We ran PBEsol on tetragonal Al2 Fe2 Pt1 Rh1 Ti2 in P-4m2 and found that its density of states within about 0.4 eV of the Fermi level is 0.541 states/eV per atom, its spin polarisation near the Fermi level is 38.63 % and its largest spin moment on one atom is 0.739 μB.
We ran PBEsol on rhombohedral Mn3 Ru1 S6 in R-3 (remark: not the ground state) and found that its density of states within about 0.4 eV of the Fermi level is 0.552 states/eV per atom, its spin polarisation near the Fermi level is -12.70 % and its largest spin moment on one atom is 2.308 μB.
When orthorhombic Fe6 Ga6 Y1 in Immm is calculated with PBEsol, the density of states within about 0.4 eV of the Fermi level is 0.581 states/eV per atom, the spin polarisation near the Fermi level is -26.67 % and the largest spin moment on one atom is 1.897 μB. As measured, Fe6 Ga6 Y1 (alloy, I4/mmm) has an ordered moment of 1.68 μB (for Fe, 15 K, neutron powder diffraction).
When a neutral Sc vacancy in YScAgIn in F-43m (32-atom cell) is calculated with PBEsol, the density of states within about 0.4 eV of the Fermi level is 0.848 states/eV per atom.